Simulation summary

compound	symmetry	case	theory	remark	result	experiment
V2O5	I4/mmm	-	MACE-MPA-0 (machine-learned potential)	-	V/N 16.0 Å³ per atom	V2O5 (Pmmn): volume 12.65 Å³/atom (diffraction)
cubic Li$_2$Sn	Fm$\bar{3}$m	at the lattice parameters of Mg$_2$Sn	r2SCAN+D3(BJ)	-	DOS within ~0.2 eV of E$_F$ 0.693 states/eV per atom; average electron speed at the Fermi level 6.245 10⁵ m/s	-
trigonal SnSiGe$_2$	P3m1	-	r2SCAN meta-GGA	-	D(E$_F$) 0.032 states/eV per atom	-
tetragonal Li$_2$TaSbO$_6$	P4/m	-	DFT (PBE)	-	calculated min. direct gap 2.446 eV	-
rhombohedral AgBiO$_2$	R$\bar{3}$m	-	MACE-MPA-0 (machine-learned potential)	-	V/N 15.9 Å³ per atom	-
β-silicon nitride	P6$_3$/m	-	WC	-	V/N 10.5 Å³ per atom	volume 10.39 Å³/atom (200 K, diffraction)
trigonal Ti$_4$Ru$_2$CN	P$\bar{3}$m1	-	r2SCAN meta-GGA	-	V/N 12.4 Å³ per atom	-
rhombohedral CaCr$_4$S$_8$	R$\bar{3}$m	(10$\bar{1}$0)-layered antiferromagnetic order	DFT (PBE)	-	magnetic moment 0.00 μ_B/atom	-
orthorhombic NiCu	Cmmm	-	DFT-LDA	-	V/N 10.5 Å³ per atom	-
orthorhombic CoInFeO$_4$	Imma	-	r2SCAN meta-GGA	-	largest on-site spin moment 4.110 μB	-
MgTlGe	P63mc	-	PET-MAD-S 1.6 (machine-learned potential)	-	E$_{form}$ 0.12 eV atom⁻¹	-
Hf1 O6 Pb2 Ru1	I4/m, no. 87	+2.4% biaxial strain in the (110) plane	DFT (PBE)	-	magnetic moment 0.20 μ_B/atom	-
CrMoC	P3m1	on the lattice of HfMoC	MS2	doubtful	DOS within ~0.2 eV of E$_F$ 0.837 states/eV per atom; average electron speed at the Fermi level 2.208 10⁵ m/s; electron spin polarization in an energy window around E$_F$ 29.90 %; largest on-site spin moment 2.262 μB	-
rhombohedral K$_4$CrPtF$_{12}$	R$\bar{3}$m	ε$_{biax}$ = +0.5% in the (0001) plane	MACE-MPA-0 (machine-learned potential)	-	V/N 17.7 Å³ per atom	-
orthorhombic HfNb$_2$CN$_2$	Immm	-	PET-OMat-S (machine-learned potential)	-	V/N 11.5 Å³ per atom	-
rhombohedral barium manganate(V)	R$\bar{3}$m	-	DFT (PBEsol)	doubtful	m$_h$* (harmonic average over directions) 4.345 m_0	-